ordered In₀.₅Ga₀.₅Se, atomically thin sheet
functional: MACE-MPA-0+D3(BJ) (machine-learned potential)
remark: without LO-TO splitting
maximum zone-center phonon frequency (no LO-TO splitting): 257 cm-1

zinc-blende InSb (F-43m)
functional: DFT-r2SCAN
remark: without LO-TO splitting
maximum zone-center phonon frequency (no LO-TO splitting): 173 cm-1
expt.: highest zone-centre phonon 180 cm⁻¹ (zinc blende, Raman spectroscopy)